compound & space group & case & functional & remark & result & observed \\
\hline
Mo2Zn2C & P63/mmc & - & rev-vdW-DF2 & - & density of states within about 0.2 eV of the Fermi level 0.798 states/eV per atom & - \\
Ta3In & P4/mmm & - & PET-OMAD-S (machine-learned potential) & - & formation energy 0.01 eV/atom & - \\
LaYCdZn & P4mm & - & N12 & without LO-TO splitting & highest zone-center phonon 137 cm-1 & - \\
KAsO3 & R-3 & - & PET-OMat-S (machine-learned potential) & - & volume 13.8 Å³/atom & KAsO3 (P21/c): volume 17.39 Å³/atom (300 K, diffraction) \\
ScGa2AlN4 & P-42m & -0.8% biaxial strain in the (100) plane & DFT (PBEsol) & - & theoretical smallest direct gap 2.900 eV & - \\
Li2InGaTe4 & I-4 & - & HSE06 hybrid DFT & doubtful: it includes the strain energy of another functional's geometry & formation energy -0.76 eV/atom & - \\
Mg2GeO4 & P-3m1 & - & r2SCAN meta-GGA & - & theoretical band gap 4.23 eV & Mg2GeO4 (spinel, Fd-3m): optical gap 5.1 eV (film, spectroscopic ellipsometry) \\
Cd3HgSe4 & P-43m & - & HSE06 hybrid DFT & - & theoretical band gap 1.04 eV & - \\
ordered SrSe0.5Te0.5 & P4/mmm & - & RPA@r2SCAN & - & formation energy -2.15 eV/atom & - \\
Ba2NiLi & R3m & - & PBEsol+DMFT & - & largest lasting moment of a d shell in the paramagnet 0.050 μB; largest instantaneous moment of a d shell 0.845 μB; mass enhancement of the quasiparticles 1.065 & - \\
Ta3W2Mo & P4/mmm & - & DFT (PBEsol) & without LO-TO splitting & highest zone-center phonon 229 cm-1 & - \\
V3Pd & Cmmm & - & DFT-LDA & - & theoretical band gap 0.00 eV & V3Pd (A15, Pm-3n): band gap 0 eV (a metal, no gap) \\
SrCu2O2 & I41/amd & - & r2SCAN+D4 & - & lowest optical phonon at the zone centre (negative if imaginary) 56.05 cm⁻¹; long-wavelength refractive index (mean over directions) 2.364; birefringence (extraordinary less ordinary index) -0.071 & - \\
Cu3Sn2 & C2/m & - & DFT (PBEsol) & - & mean distance to the nearest neighbour 2.551 Å; lattice constant a 8.460 Å; lattice constant b 3.411 Å; lattice constant c 6.489 Å; β of the conventional cell 118.0 °; mean distance from the Sn site to its 12 nearest neighbours 2.921 Å & - \\
B2S3 & Cmc21 & - & MACE-MPA-0 (machine-learned potential) & - & volume 14.7 Å³/atom & B2S3 (P21/c): volume 20.04 Å³/atom (diffraction) \\
Ti2Ni & I4/mcm & - & PET-OMat-S (machine-learned potential) & without LO-TO splitting & highest zone-center phonon 306 cm-1 & - \\
Ca3Pb6BiSb2 & C2/m & - & DFT (PBEsol) & - & lowest optical phonon at the zone centre (negative if imaginary) 24.81 cm⁻¹ & - \\
In3AlP3Sb & Pmm2 & - & HSE06 hybrid DFT & without LO-TO splitting & highest zone-center phonon 395 cm-1 & - \\
PtZnAg2 & P-6m2 & - & SOGGA & - & density of states within about 0.2 eV of the Fermi level 0.351 states/eV per atom; mean Fermi velocity 8.554 10⁵ m/s; Drude plasma energy (mean over directions) 6.984 eV; Drude plasma energy (in the basal plane) 7.644 eV; Drude plasma energy (along c) 5.428 eV; resistivity times mean free path, ρλ (mean over directions) 9.462 10⁻¹⁶ Ω m² & - \\
Ta3S2 & I4/mmm & - & r2SCAN+D3(BJ) & doubtful: two programs disagree under rVV10 & lattice constant c 15.60 Å & - \\
Zn2As3Br & C2/c & - & r2SCAN meta-GGA & without LO-TO splitting & highest zone-center phonon 270 cm-1 & - \\
MgZn2Sc2O6 & R3m & - & SevenNet-l3i5 (machine-learned potential) & - & bulk modulus 138 GPa & - \\
ScSb2Se2S2Br & C2/m & - & DFT-LDA & - & theoretical band gap 1.13 eV & - \\
hexagonal Sb2Te & - & +1.5% biaxial strain in the (10-10) plane, other dimensions held & rVV10 & without LO-TO splitting & highest zone-center phonon 160 cm-1 & Sb2Te (P-3m1): highest zone-centre phonon 162 cm⁻¹ (film, Raman at room temperature) \\
TiPd2 & I4/mmm & -3% uniaxial strain along [001] & r2SCAN meta-GGA & - & density of states within about 0.2 eV of the Fermi level 0.643 states/eV per atom; mean Fermi velocity 3.296 10⁵ m/s; energy relative to the unstrained cell 6.410 meV/atom; uniaxial stress, positive in tension -4.765 GPa & - \\
LiAgAl2Te4 & I-4 & - & DFT (PBEsol) & - & elastic constant C13 32.80 GPa; elastic constant C33 50.39 GPa; elastic constant C44 20.31 GPa; Poisson's ratio (Hill average) 0.329; longitudinal speed of sound in a polycrystal 3.499 km/s; transverse speed of sound in a polycrystal 1.768 km/s & - \\
LiCu2PSe4 & I-42m & - & HLE17 & doubtful & electron effective mass 0.31 m_e & - \\
MnCoPtAl & F-43m & - & HSE06 hybrid DFT & - & lowest optical phonon at the zone centre (negative if imaginary) 174.0 cm⁻¹ & - \\
FeMn2Pt & P4/mmm & - & WC & doubtful & magnetic moment 0.43 μB/atom & - \\
SrPdZnGa & R3m & - & DFT (PBEsol) & - & resistivity times mean free path, ρλ (mean over directions) 15.82 10⁻¹⁶ Ω m²; resistivity times mean free path, ρλ (in the basal plane) 12.96 10⁻¹⁶ Ω m²; resistivity times mean free path, ρλ (along c) 28.26 10⁻¹⁶ Ω m²; Poisson's ratio (Hill average) 0.329; longitudinal speed of sound in a polycrystal 3.799 km/s; transverse speed of sound in a polycrystal 1.918 km/s & - \\
AcBr2I & Cmcm & +1% uniaxial strain along [010] & DFT (PBEsol) & - & volume 33.1 Å³/atom & - \\
CrFe4Pt & F-43m & - & DFT (PBEsol) & doubtful & formation energy -0.04 eV/atom & - \\